First-principles data

Cu2Ag2Co3 (I4mm) / EAM (force field) / average volume per atom 13.3 A^3/atom
SnPtCa (P-62m) / r2SCAN meta-GGA / average volume per atom 22.1 A^3/atom
Sn3Ti2SSe9 (Cm) / rVV10 / average volume per atom 25.1 A^3/atom
BiGa2In6 (C2/m) / PET-OMAD-S (machine-learned potential) / average volume per atom 24.7 A^3/atom
Mg3IrAu2 (P4/mmm) / DFT (PBEsol) / average volume per atom 16.3 A^3/atom
SnPb4Se2STe2 (Amm2) / DFT (PBEsol) / average volume per atom 29.6 A^3/atom
Al3N2P (Cmc21) / MACE-MPA-0 (machine-learned potential) / average volume per atom 13.3 A^3/atom
FeUSi (Pnma) / DFT (PBEsol) / average volume per atom 14.8 A^3/atom [lab value: volume 16.23 Å³/atom (diffraction)]